Benchmark for matlockite-type BaClF (P4/nmm)

### C12
| source | value | notes |
|---|---|---|
| DFT (LDA) | 33.6 GPa | calculated |
| BLYP | 20.3 GPa | calculated |
| r2SCAN+rVV10 | 28.7 GPa | calculated |
| optB88-vdW | 28 GPa | calculated |
| HSE06+D3 | 27.8 GPa | calculated |
| PBE0 | 23.2 GPa | calculated |
| vdW-DF3-opt2 | 27.9 GPa | calculated |
| revPBE+D3 | 23.1 GPa | calculated |
| DFT (r2SCAN) | 26 GPa | calculated |
| DFT (PBEsol) | 26.93 GPa | calculated |
| DFT (PBE) | 22.58 GPa | calculated |
| hybrid DFT (HSE06) | 23.4 GPa | calculated |
| MS2 | 26.2 GPa | calculated |
| PET-OMAD-S (machine-learned potential) | 26.44 GPa | calculated |
| experiment | 28.2 GPa | sound velocities |

### C66
| source | value | notes |
|---|---|---|
| SCAN | 25.5 GPa | calculated |
| optB88-vdW | 25.7 GPa | calculated |
| DFT (PBE) | 20.1 GPa | calculated |
| hybrid DFT (HSE06) | 21.8 GPa | calculated |
| BLYP | 18.2 GPa | calculated |
| DFT (LDA) | 28.8 GPa | calculated |
| HSE06+D3 | 26.3 GPa | calculated |
| PBE0 | 21.9 GPa | calculated |
| r2SCAN+D3 | 26 GPa | calculated |
| DFT (r2SCAN) | 24.4 GPa | calculated |
| HSEsol | 25.3 GPa | calculated |
| DFT (PBEsol) | 24.3 GPa | calculated |
| vdW-DF2 | 22.5 GPa | calculated |
| LAK | 25.4 GPa | calculated |
| experiment | 23.8 GPa | sound velocities |

### C13
| source | value | notes |
|---|---|---|
| B3LYP | 32.3 GPa | calculated |
| vdW-DF2 | 34.1 GPa | calculated |
| DFT (PBEsol) | 38.39 GPa | calculated |
| LAK | 41.2 GPa | calculated |
| PET-OMAD-S (machine-learned potential) | 35.7 GPa | calculated |
| DFT (PBE) | 32.3 GPa | calculated |
| PBE0 | 34.4 GPa | calculated |
| PET-MAD-S 1.6 (machine-learned potential) | 36.32 GPa | calculated |
| r2SCANh | 37.4 GPa | calculated |
| DFT (LDA) | 45.8 GPa | calculated |
| rev-vdW-DF2 | 36.9 GPa | calculated |
| revPBE | 27.1 GPa | calculated |
| DFT (r2SCAN) | 37.1 GPa | calculated |
| hybrid DFT (HSE06) | 34.3 GPa | calculated |
| experiment | 31.9 GPa | sound velocities |

### C33
| source | value | notes |
|---|---|---|
| DFT (PBEsol) | 67.47 GPa | calculated |
| revPBE+D3 | 62.5 GPa | calculated |
| DFT (LDA) | 77.1 GPa | calculated |
| DFT (PBE) | 57.79 GPa | calculated |
| HSEsol | 69.3 GPa | calculated |
| DFT (r2SCAN) | 65.1 GPa | calculated |
| BEEF-vdW | 52.5 GPa | calculated |
| revPBE | 48 GPa | calculated |
| hybrid DFT (HSE06) | 61.2 GPa | calculated |
| B3LYP | 57.5 GPa | calculated |
| MS2 | 63.6 GPa | calculated |
| PBE0 | 61.4 GPa | calculated |
| vdW-DF2 | 61.6 GPa | calculated |
| optB86b-vdW | 67.7 GPa | calculated |
| experiment | 65.6 GPa | sound velocities |

### Volume
| source | value | notes |
|---|---|---|
| optB88-vdW | 23.21 Å³/atom | calculated |
| vdW-DF3-opt2 | 22.87 Å³/atom | calculated |
| hybrid DFT (HSE06) | 23.59 Å³/atom | calculated |
| r2SCAN+D4 | 23.21 Å³/atom | calculated |
| DFT (LDA) | 21.74 Å³/atom | calculated |
| revPBE | 25.12 Å³/atom | calculated |
| PBE0 | 23.57 Å³/atom | calculated |
| r2SCAN+rVV10 | 22.94 Å³/atom | calculated |
| r2SCAN0 | 23.22 Å³/atom | calculated |
| PET-OMat-S (machine-learned potential) | 24.32 Å³/atom | calculated |
| DFT (r2SCAN) | 23.41 Å³/atom | calculated |
| DFT (PBEsol) | 22.75 Å³/atom | calculated |
| DFT (PBE) | 23.98 Å³/atom | calculated |
| HSE06+D3 | 22.63 Å³/atom | calculated |
| experiment | 23.56 Å³/atom | diffraction |

### C11
| source | value | notes |
|---|---|---|
| vdW-DF3-opt2 | 78 GPa | calculated |
| DFT (r2SCAN) | 77 GPa | calculated |
| hybrid DFT (HSE06) | 72.3 GPa | calculated |
| DFT (PBE) | 67.86 GPa | calculated |
| r2SCAN+D3 | 79.5 GPa | calculated |
| vdW-DF-cx | 76.8 GPa | calculated |
| DFT (LDA) | 88.5 GPa | calculated |
| r2SCAN0 | 79.5 GPa | calculated |
| PBE0 | 72.5 GPa | calculated |
| DFT (PBEsol) | 77.48 GPa | calculated |
| PET-OMat-S (machine-learned potential) | 67.93 GPa | calculated |
| optB88-vdW | 77.1 GPa | calculated |
| revPBE | 58.8 GPa | calculated |
| RPBE | 56.2 GPa | calculated |
| experiment | 71.9 GPa | sound velocities |